Simulation summary

- orthorhombic Co2RuNiCu3 (Amm2, #38): DFT-r2SCAN total magnetic moment per atom 0.85 μB/atom
- ScCr5N6 (C2/m), at 4 GPa: BEEF-vdW total magnetic moment per atom 1.11 μB/atom
- tetragonal Fe5Co4Ni (P4/m, #83), +3% shear, axes [100] and [001]: optPBE-vdW total magnetic moment per atom 2.08 μB/atom [experiment: unstrained Fe5Co4Ni (alloy, Im-3m): saturation moment per atom 2.126 μB (300 K, VSM saturation at room temperature)]
- cubic CrGa (Pm-3m, #221): DFT-r2SCAN total magnetic moment per atom 0.00 μB/atom
- V2Sn2S7Se (P3m1), on the lattice of Nb2Sn2S7Se: rVV10 total magnetic moment per atom 0.17 μB/atom
- cubic MnFe2Si (Fm-3m, #225), biaxially strained by +1.5% in the (001) plane: DFT-r2SCAN (remark: doubtful: the run may have ended in a false, metastable or unconverged electronic or spin state) total magnetic moment per atom 1.37 μB/atom [experiment: unstrained MnFe2Si (L2_1, Fm-3m): saturation moment per atom 0.44 μB]
- ZnCoO2 (Pmmm): DFT-r2SCAN total magnetic moment per atom 0.00 μB/atom
- AgSnZnMnSe4 (C2), spins up-up-down: DFT-r2SCAN total magnetic moment per atom 0.17 μB/atom
- CuV2O6 (P-1), +1% uniaxial strain along [001]: DFT-r2SCAN total magnetic moment per atom 0.11 μB/atom
- tetragonal Fe6MnGe (P4/mmm, #123): DFT-r2SCAN total magnetic moment per atom 2.13 μB/atom
- cubic Nb2MoNi (Fm-3m, #225), lattice fixed to that of Nb2MoRu: SOGGA11 total magnetic moment per atom 0.00 μB/atom
- monoclinic RuRhCo4 (C2/m, #12): PBEsol+SOC total magnetic moment per atom 1.33 μB/atom